Computed values

When Sc3MoO6 (R-3, No. 148) is calculated with r2SCAN+U, the volume is 12.1 Å³ per atom.
When Hf6Sn2C5 (R-3m, No. 166) is calculated with r2SCAN+rVV10, the volume is 14.8 Å³ per atom.
When Hg2GeSiAs4 (I-4, No. 82) is calculated with r2SCAN+rVV10, the volume is 24.4 Å³ per atom.
We ran r2SCAN+rVV10 on MgSn4Se5 (R-3m) and found that its volume is 25.7 Å³ per atom.
When ordered Hf0.5Zr0.5O2 (P212121, No. 19) is calculated with r2SCAN, the volume is 11.2 Å³ per atom.
We ran r2SCAN on Fe4Ir3Al (P21/m) and found that its volume is 13.1 Å³ per atom.
When Al8OsW11O48 (P1, No. 1) is calculated with r2SCAN, the volume is 15.2 Å³ per atom.
We ran r2SCAN on alpha-LaB3O6 and found that its volume is 10.6 Å³ per atom. When LaB3O6 (C2/c) is measured, the volume is 10.60 Å³/atom (diffraction).
We ran r2SCAN on half-Heusler ZrPdSn and found that its volume is 21.4 Å³ per atom. As measured, ZrPdSn (F-43m) has a volume of 21.05 Å³/atom (diffraction).
We ran r2SCAN on Lu2Si2O7 (C2/m, No. 12) and found that its volume is 12.5 Å³ per atom. Measurements on Lu2Si2O7 (C2/m) find a volume of 12.51 Å³/atom (293 K, diffraction).
When quadruple perovskite SrCu3Ti4O12 is calculated with r2SCAN+U, the volume is 10.3 Å³ per atom.
We ran r2SCAN on Fe26Pt3 (R-3m, No. 166) and found that its volume is 12.2 Å³ per atom.
We ran r2SCAN on Ba2CeBiO6 (P-1, No. 2) and found that its volume is 16.9 Å³ per atom.
When Co3As (Cmcm, No. 63) is calculated with r2SCAN, the volume is 11.5 Å³ per atom.
When Ba23Sr6BeO30 (P1) is calculated with PBE0, the volume is 20.2 Å³ per atom.
We ran r2SCAN on B2AsP (Cmmm, No. 65) and found that its volume is 13.3 Å³ per atom.
We ran r2SCAN+rVV10 on BaPtI (Pnma, No. 62) and found that its volume is 34.1 Å³ per atom.
When Sr3Sc2O5Te (P4/mmm) is calculated with r2SCAN+rVV10, the volume is 17.1 Å³ per atom.
When BaLa3Al4O12 (Im-3m, No. 229) is calculated with r2SCAN, the volume is 11.1 Å³ per atom.
We ran r2SCAN+rVV10 on MgBe12C5N2 (I-4m2, No. 119) and found that its volume is 7.2 Å³ per atom.
When Mg3AsN (Ibca, No. 73) is calculated with r2SCAN, the volume is 17.7 Å³ per atom.
We ran HSE06 on Cs2NaGdH2F4 (P-3m1, No. 164) and found that its volume is 19.7 Å³ per atom.
We ran r2SCAN+U on YCo2Al3Si2O12 (I41/acd) and found that its volume is 9.9 Å³ per atom.
We ran r2SCAN on Ca2PtO4 (P-62m, No. 189) and found that its volume is 12.2 Å³ per atom.
We ran r2SCAN+rVV10 on Sr2PdO3 (Immm, No. 71) and found that its volume is 14.9 Å³ per atom. Experimentally, it has a volume of 15.10 Å³/atom (diffraction).
We ran r2SCAN on BaCeO3 (Imma, No. 74) and found that its volume is 17.2 Å³ per atom. When BaCeO3 (Pnma) is measured, the volume is 17.02 Å³/atom (298 K, diffraction).
We ran r2SCAN on ZrNbCu2GeSi (I4mm) and found that its volume is 15.1 Å³ per atom.
When NaAg3Ge2O6 (P6322, No. 182) is calculated with r2SCAN, the volume is 12.1 Å³ per atom.
We ran r2SCAN0 on Ca2Zr3O8 (C2/m, No. 12) and found that its volume is 14.2 Å³ per atom.
When Al4SbSiTe3 (P3m1) is calculated with r2SCAN+D4, the volume is 29.8 Å³ per atom.
We ran r2SCAN on Hf4Ta4GeSi8As3SeS3 (Cm) and found that its volume is 16.6 Å³ per atom.
We ran r2SCAN+rVV10 on Ba2AuO3 (Cmcm, No. 63) and found that its volume is 18.2 Å³ per atom.